Calculated properties

compound	symmetry	case	theory	volume [Å³ per atom]	lab value
MgGaAlSe<sub>4</sub>	I-4, no. 82	-	LDA	24	-
MnFe<sub>2</sub>Pt<sub>2</sub>Pd<sub>7</sub>	Pmm2, no. 25	-	PBE	15	-
PtRu<sub>3</sub>SiGe<sub>3</sub>	Pm, no. 6	-	PBE	15	-
Hg7S2Se5	R3m	-	PBE	30	-
CsCl-type ScAg	-	-	PBEsol	19	volume = 19.86 Å³/atom (diffraction)
ordered WSe<sub>0.5</sub>Te<sub>1.5</sub>	P3m1, no. 156	P3m1 site ordering, fraction of unlike pairs = 20%	PET-OMat-S+D3(BJ) (machine-learned potential)	23	-
WMo<sub>5</sub>N<sub>6</sub>	C2/m, no. 12	+1% [010] uniaxial strain	PET-OMAD-S (machine-learned potential)	10	-
Mg2WB6	P6/mmm	+2% biaxial strain in the (0001) plane	PET-OMat-S (machine-learned potential)	10	-